| Crystal | Space group | System | Functional | Remark | Result | experiment |
|---|---|---|---|---|---|---|
| tetragonal ScVAu₄ | P4/mmm | substitutional Ag on the Au site (next to 5 Au, 4 Sc and 1 V), 1 in 16 | WC | doubtful: it includes the strain energy of another functional's geometry | substitutional energy 0.58 eV | - |
| hexagonal ZrNiAuAl | P6̄m2 | - | hybrid DFT (HSE06) | - | D(E) averaged from about 0.4 eV below to about 0.4 eV above EF 0.340 states/eV per atom | - |
| tetragonal CaMgGe | P4/nmm | substitutional As on the Ge site, 1 in 8 | DFT (PBEsol) | doubtful: the moment doesn't fit the electron count, so bands are partly filled on this k-mesh | net spin magnetization integrated over the cell 0.624 μ_B; largest atomic spin magnetic moment 0.034 μ_B | - |
| monoclinic Li₂MnF₅ | C2/c | - | DFT (r2SCAN) | - | a 9.916 Å; lattice constant b 4.945 Å; c-axis lattice parameter 7.379 Å | a = 10.016, b = 4.948, c = 7.408 Å (on the paper's own axes) |
| monoclinic Mo₂VSe₆ | Cm | - | BEEF-vdW | - | D(E) averaged from about 0.2 eV below to about 0.2 eV above EF 0.359 states/eV per atom; spin polarization around the Fermi energy -11.90 %; largest atomic spin magnetic moment 0.565 μ_B | - |
| Y₂Sb | - | (001) surface slab, about 8 Å thick | DFT (PBEsol) | - | D(E) averaged from about 0.2 eV below to about 0.2 eV above EF 0.860 states/eV per atom | - |
| monoclinic ordered PbSn₂S₁.₅Se₁.₅ | P2/m | substitutional Sb on the Sn site (site 1 of 2), 1 in 8 | DFT (LDA) | doubtful: it includes the strain energy of another functional's geometry | substitutional energy 0.97 eV | - |
| RhPt | - | (101̄1) surface slab, about 9 Å thick ({533} on the underlying cubic axes) | DFT (LDA) | - | E_vac − EF 5.73 eV | - |